Calculated properties

We ran r2SCAN on Zn2PdY3 (P4/mmm) (-2.4% [001] uniaxial strain) and found that its average transverse strain is 0.761 %.
Experimentally, SiS2 (Ibam) has a volume of 24.65 Å³/atom (diffraction). We ran HSE06+D3 on orthorhombic SiS2 and found that its cell volume per atom is 26.1 Å³ per atom.
We ran HSE06 on Sr2SnH8 (C2/m) (+2% biaxial strain in the (001) plane, other dimensions held) and found that its calculated band-gap energy is 3.06 eV.
When Fe3Cr (Pm-3n) is calculated with HSE06 (remark: doubtful: it includes the strain energy of another functional's geometry), the formation energy per atom is 0.13 eV atom⁻¹.
We ran r2SCAN on SbBi3 (Im-3m) (remark: doubtful) and found that its Fermi velocity averaged over the Fermi surface is 10.17 10⁵ m/s.
We ran PBEsol on Fe2PtAlC (P4/mmm) and found that its density of states within about 0.2 eV of the Fermi energy is 0.802 states/eV per atom, its spin polarization around the Fermi energy is -27.78 %, its maximum site-projected spin moment is 1.396 Bohr magnetons and its orbital moment of the most magnetic element is -0.013 Bohr magnetons.
We ran r2SCAN on PdCo2Ti3Si3 (Amm2) and found that its cell volume per atom is 13.4 Å³ per atom.
When Al2Ag3Ta (P6_3/mmc) is calculated with PBEsol, the cell volume per atom is 16.4 Å³ per atom.
When Al5Cu2Ag2Ir (Cm) is calculated with HSE06, the formation energy per atom is -0.31 eV atom⁻¹.
When Cs3SbF6 (R3) is calculated with HSE06+BSE, the exciton binding energy (lowest direct state) is 1.754 eV, the energy of the lowest optically active exciton is 4.057 eV and the refractive index at λ = 589 nm from the Bethe–Salpeter equation is 1.682.
We ran PET-OMAD-S (machine-learned potential) on RbSrCl3 (P4/mbm) and found that its formation energy per atom is -2.30 eV atom⁻¹.
When 4Hb-TaSe2 ((10-10)-plane biaxial strain: +2.4%, cell clamped out of plane) is calculated with rev-vdW-DF2, the density of states within about 0.4 eV of the Fermi energy is 0.571 states/eV per atom, the E_strain is 7.285 meV atom⁻¹ and the average in-plane stress (tensile positive) is 2.205 GPa.
When NiAs-type MoN (P63/mmc) is calculated with r2SCAN, the density of states within about 0.2 eV of the Fermi energy is 0.452 states/eV per atom and the Fermi velocity averaged over the Fermi surface is 7.190 10⁵ m/s.
When Re2U (Cmcm) is calculated with PET-OMat-S (machine-learned potential), the formation energy per atom is -0.02 eV atom⁻¹.
We ran r2SCAN on Cu3K2RbP2 (R-3m) (+1.5% [11-20] uniaxial strain) and found that its calculated Eg (direct) is 1.518 eV.
We ran PET-OMat-S (machine-learned potential) on CaKSbCl6 (P312) (remark: without LO-TO splitting) and found that its top zone-centre optical mode is 242 cm⁻¹.